Cu2In in Cmcm by HSE06 hybrid DFT => lowest optical phonon frequency at Γ (imaginary shown as negative) 76.22 cm^-1
TiV4Mo3 in P4/mmm by r2SCAN meta-GGA => average DOS within approximately ±0.2 eV of the Fermi level 1.250 states/eV per atom
L12 Ti3Al in Pm-3m by WC => average DOS within approximately ±0.2 eV of the Fermi level 1.012 states/eV per atom
Cs2MoCl5 in P4/mmm by r2SCAN meta-GGA (remark: not the ground state; doubtful) => me* 0.48 m0
In2GaAs3 in P3m1 by r2SCAN meta-GGA => density ρ 5.457 g/cm³, average nearest-neighbor distance 2.547 Å, cell length a 4.219 Å, unit cell dimension c 20.69 Å, mean bond length between the As site and its 4 nearest neighbours 2.586 Å
HgZnSe2 in R3m by DFT (PBEsol) => V/N 25.5 Å³ per atom
Pb2Ge2STe3 in R3m, +3.6% biaxial strain in the (0001) plane, other dimensions held by PET-OMat-S (machine-learned potential) (remark: without LO-TO splitting) => top zone-centre optical mode 183 cm^-1
TaIr2Ga in I4/mmm by RPA@r²SCAN => formation energy -0.64 eV atom⁻¹
KMg4P3 in P4/mmm by DFT (PBEsol) => density ρ 2.040 g/cm³, average nearest-neighbor distance 2.688 Å, cell length a 4.320 Å, unit cell dimension c 10.00 Å, P-site bond distance averaged over the first neighbor shell 2.611 Å
LaRuIrB2 in I-4m2 by HSE12s => elastic stiffness coefficient c33 194.3 GPa, elastic stiffness coefficient c44 39.04 GPa, Poisson's ratio νH in the Hill approximation 0.247, vL (polycrystal) 5.053 km s⁻¹, polycrystalline transverse sound velocity 2.928 km s⁻¹, elastic-constant Debye temperature TD 386.6 K
TaNb2Mo3 in Cmmm by PET-OMat-S (machine-learned potential) (remark: without LO-TO splitting) => top zone-centre optical mode 228 cm^-1
Sc2Au3Zn in P-3m1 by SG4 => calculated E_gap 0.00 eV
Rb2SCl4IBr in I4mm by DFT-LDA => calculated smallest direct gap 1.593 eV
MgNi2Si2 in I4/mmm by r2SCAN meta-GGA => V/N 13.8 Å³ per atom
Cu3SbSe4 in P-43m, on the lattice of Cu3AsSe4 by HSE06 hybrid DFT => calculated E_gap 0.00 eV [experiment: Cu3SbSe4 (I-42m): band gap 0.29 eV (roughly, a direct gap, at room temperature, by diffuse reflectance, on a polycrystal)]
Mo2C in P-3m1 by optB88-vdW => average DOS within approximately ±0.4 eV of the Fermi level 0.552 states/eV per atom